Computed values

compound; symmetry; case; lab value; theory; remark; result
SbSi2TaO8; I-4m2; -; -; PBE; -; m_e* 1.10 mₑ
HfTi2TaN4; P3m1; -; -; PET-OMAD-S (machine-learned potential); -; "Hill-averaged shear modulus G_H 145.7 GPa; polycrystalline Young's modulus (Hill) 369.0 GPa; elastic constant C11 486.2 GPa; elastic constant C12 163.2 GPa; elastic constant C13 141.6 GPa; elastic constant C33 503.5 GPa"
IrCuAl; C2/m; -; -; PBE+SOC; -; calculated VBM–CBM gap 0.00 eV
Zr2WTiSi4; Pm; -; -; RPBE; -; DOS near E_F (about ±0.2 eV) 0.535 states/eV per atom
L10 NiFe; P4/mmm; -; -; WC; doubtful: it includes the strain energy of another functional's geometry; enthalpy of formation -0.07 eV per atom
SrMgH4; Cmc21; at 2 GPa; -; PBE; -; volume 11.9 Å3/atom
Cd4Se2STe; Pmm2; +3% uniaxial strain parallel to [100]; -; PBE; -; m_e* 0.06 mₑ
AuInSn2; P4mm; +1.5% biaxial strain parallel to (001); -; PBEsol; doubtful; strain energy E_s 0.968 meV per atom
AgLi2N; P4/mmm; -; -; PBEsol; -; calculated min. direct gap 0.788 eV
L12 Cu3Zn; -; -; -; r²SCAN+rVV10; -; volume 11.8 Å3/atom
Te; Pm-3m; +1.12% shear strain between [100] and [001]; -; PW91+SOC; -; "DOS near E_F (about ±0.2 eV) 0.596 states/eV per atom; Fermi-surface average of v_F 13.88 10⁵ m/s; strain energy E_s -0.001 meV per atom; tangential stress 0.026 GPa"
CdPTe3; C2/m; -; -; HSE06; -; calculated min. direct gap 1.263 eV
ordered W0.25Mo0.75S2; P-6m2; -1.5% uniaxial strain parallel to [11-20]; -; PBE+D3(BJ); -; volume 17.1 Å3/atom
SnLaSbTe4; -; free-standing 2D crystal; -; PBEsol; -; orientationally averaged effective hole mass (harmonic average) 0.281 mₑ
Au3Cu5Sb8; P-3m1; -; -; r2SCAN; -; volume 20.9 Å3/atom
HfWO5; Pmma; -; -; PBEsol; without LO-TO splitting; ω_max(Γ) 965 cm^-1
MoSiC2; R3m; -; -; LDA; -; "DOS near E_F (about ±0.2 eV) 0.397 states/eV per atom; Fermi-surface average of v_F 3.117 10⁵ m/s"
NaMgBO3; C2/c; +1% uniaxial strain parallel to [100]; -; PBE; -; ε_s 9.0
HfO2; Pca21; +0.8% uniaxial strain along [010]; -; rev-vdW-DF2; -; "orientationally averaged effective hole mass (harmonic average) 1.768 mₑ; strain energy E_s 0.737 meV per atom; uniaxial stress (tension positive) 2.722 GPa"
TaMoS2Te2; P-6m2; -; -; PBE+D3(BJ); -; "mass density 7.859 g/cm^3; mean nearest-neighbor separation 2.593 Å; lattice parameter a 3.365 Å; c lattice constant 12.84 Å; mean bond length between the Ta site and its 6 nearest neighbours 2.484 Å"
ordered Cs0.5Rb0.5Cl; P-3m1; +1% biaxial strain parallel to (0001); -; PBEsol; -; "strain energy E_s 0.450 meV per atom; mean biaxial stress (tension positive) 0.248 GPa"
Ca3Sc2Mn17Ge8; Amm2; -; -; PBE; -; "lattice parameter a 4.101 Å; unit cell dimension b 24.80 Å; c lattice constant 9.214 Å"
SbSBr; Pnma; -1% biaxial strain parallel to (010); -; PBE+D3; doubtful: the k-points may have missed a band edge, or a crossing of bands; m_e* 0.37 mₑ
tetragonal SrZrO3; I4/mcm; -1.6% uniaxial strain along [001]; unstrained SrZrO3 (Pnma): volume = 13.79 Å³/atom (diffraction); MACE-MPA-0 (machine-learned potential); -; volume 14.3 Å3/atom